First-principles data

With DFT-LDA, we obtain for Pt3Co2Rh (P4/mmm) a net spin moment of 0.77 Bohr magnetons per atom. Calculations on a neutral scandium-on-tin antisite (Sc_Sn) (next to 6 Ag and 3 Sc) in SnAgSc (P31m) (27-site supercell) with r2SCAN+D3(BJ)-ATM yield an average DOS within approximately ±0.4 eV of the Fermi level of 0.502 states/eV per atom. Calculations on Ni2YGe2 (I4/mmm) with GGA-PBE yield a volume per atom of 16.3 Å³/atom. With GGA-PBEsol, we obtain for In3Ta5 (Im-3m) a heat of formation of 0.29 eV/atom. With GGA-PBE, we obtain for a neutral Zn vacancy in BaZnAsF (P4/nmm) (32-atom cell) (remark: doubtful: the moment doesn't fit the electron count, so bands are partly filled on this k-mesh) a net spin magnetization integrated over the cell of 0.662 μ_B and a largest atomic spin magnetic moment of 0.061 μ_B. Calculations on a neutral P interstitial in CuAu-ordered Ga2PAs (P-4m2) (32-atom cell) with GGA-PBEsol yield a net spin magnetization integrated over the cell of 0.926 μ_B and a largest atomic spin magnetic moment of 0.126 μ_B. Calculations on SiO2 (P1) with PBE0@PBE yield a calculated max. energy gap near EF of 8.347 eV and a calculated HOMO-LUMO energy gap ΔEHL of 8.347 eV. Experimentally, SiO2 (phase not stated) has a band gap of 8.8 eV (approximate value). With PW91, we obtain for TaNbC (Cm) an average DOS within approximately ±0.4 eV of the Fermi level of 0.437 states/eV per atom. Calculations on the (10-10) surface plane of wurtzite AlN (thickness t = 16.2 Å) with HSE06@PBE yield a calculated bandgap of 4.04 eV. Experimentally, bulk AlN (P63mc) has a band gap of 5.9 eV. With GGA-PBEsol, we obtain for NiHfSi (F-43m) a hole eff. mass (directional harmonic avg.) of 0.710 m₀, a Voigt–Reuss–Hill shear modulus of 94.09 GPa, a modulus of elasticity (Hill average) of 237.8 GPa, a C11 of 294.2 GPa and a C12 of 104.8 GPa. Calculations on the (10-10) surface plane of Mn2Zr Laves phase (thickness t = 8.4 Å) with GGA-PBEsol yield a work function Φ of 3.58 eV. Calculations on Ti5VN6 (C2/m) with GGA-PBEsol yield an average DOS within approximately ±0.4 eV of the Fermi level of 0.463 states/eV per atom. Calculations on the (11-20) surface plane of CuAg (P3m1) (thickness t = 4.1 Å) with GGA-PBEsol yield an average DOS within approximately ±0.2 eV of the Fermi level of 0.283 states/eV per atom. With GGA-PBE, we obtain for the (010) surface plane of Ta2AsP (Imm2) (thickness t = 3.4 Å) a mean nearest-neighbor separation of 2.465 Å, a slab thickness between the outermost nuclei of 4.816 Å and a minimum distance between any two atoms of 2.428 Å. With PBE+D3(BJ), we obtain for nitrogen replacing sulfur (N_S) (site 2 of 4) in PtSnS4 (P3m1) (6.25% N doping) an a-axis lattice constant of 3.589 Å, a c-axis lattice parameter of 10.48 Å, an avg. dopant–NN distance (3 neighbors) of 2.153 Å and a relative variation of the volume per atom of -4.814 %. With r²SCAN, we obtain for the (110) surface plane of CoFe3B2 (Fmm2) (thickness t = 8.8 Å) an average DOS within approximately ±0.2 eV of the Fermi level of 0.570 states/eV per atom, a spin polarization near the Fermi level of -39.78 % and a largest atomic spin magnetic moment of 2.724 μ_B. Calculations on a neutral Se vacancy (site 2 of 4) in Sn3PtSe8 (P-3m1) (36-atom cell) with rev-vdW-DF2 yield a calculated HOMO-LUMO energy gap ΔEHL of 0.000 eV. With rVV10, we obtain for a 2D sheet of GaS (R-3m) (3 ML) an E_vac − E_VBM of 5.88 eV. When GaS (P63/mmc) is measured, the ionisation energy is 6.5 eV. With HSE, we obtain for a neutral gallium-site vacancy (V_Ga) (site 5 of 5) in Ga5InN6 (P3m1) (36-site supercell) a calculated HOMO-LUMO energy gap ΔEHL of 0.713 eV, a net spin magnetization integrated over the cell of 2.999 μ_B and a largest atomic spin magnetic moment of 0.530 μ_B. With GGA-PBE, we obtain for the (11-20) surface plane of δ1-MoN (thickness t = 4.3 Å) a specific surface energy of 1.98 J m-2. With GGA-PBEsol, we obtain for mercury replacing gallium (Hg_Ga) (site 3 of 3) in AlGa3O6 (R3) (site fraction 1/12) an a-axis lattice constant of 5.000 Å, a c-axis lattice parameter of 13.41 Å, an avg. dopant–NN distance (6 neighbors) of 2.241 Å and a relative variation of the volume per atom of 2.636 %. With GGA-PBEsol, we obtain for a neutral phosphorus-on-gallium antisite (P_Ga) in GaIn3P4 (Amm2) (32-atom cell, μi = μi(pure element)) a formation energy of 2.36 eV. With DFT-LDA, we obtain for a 2D sheet of HfSSe (P-3m1) (2 ML) a calculated bandgap of 0.43 eV. Calculations on the (110) surface of TiNbRu2 (P4/mmm) (6.5 Å film) with GGA-PBEsol yield a work function Φ of 4.61 eV. Calculations on FeB (Cmcm) with GGA-PBEsol yield an average DOS within approximately ±0.2 eV of the Fermi level of 0.757 states/eV per atom, an average electron speed at the Fermi level of 2.887 10⁵ m/s, a spin polarization near the Fermi level of -42.55 % and a largest atomic spin magnetic moment of 1.437 μ_B. Measurements on FeB (Pnma) find an ordered moment of 1.1 μB (for Fe, 4 K, magnetisation). With GGA-PBEsol, we obtain for a neutral oxygen-site vacancy (V_O) in TiSrO2Se (P4mm) (30-atom cell, μi = μi(pure element)) a formation energy of 4.99 eV. Calculations on the (100) surface plane of ZnCu6 (C2/m) (thickness t = 10.3 Å) with GGA-PBEsol yield a mean nearest-neighbor separation of 2.494 Å, a slab thickness between the outermost nuclei of 9.283 Å and a minimum distance between any two atoms of 2.465 Å. With GGA-PBE, we obtain for TiTaC2 (P4/mmm) an average DOS within approximately ±0.2 eV of the Fermi level of 0.303 states/eV per atom and an average electron speed at the Fermi level of 6.774 10⁵ m/s. With optB88-vdW, we obtain for FeCa2O3Cl (P4/nmm) a net spin moment of 0.60 Bohr magnetons per atom. Calculations on SnGeSeTe (Pm) with rev-vdW-DF2 yield a volume per atom of 27.8 Å³/atom. With GGA-PBEsol, we obtain for the (11-20) surface plane of FeCo (P-6m2) (thickness t = 8.7 Å) a net spin moment of 2.25 Bohr magnetons per atom. Calculations on a 2D sheet of SnSSe (Cm) (2 ML) with DFT-LDA (remark: doubtful) yield an E_vac − E_VBM of 6.32 eV.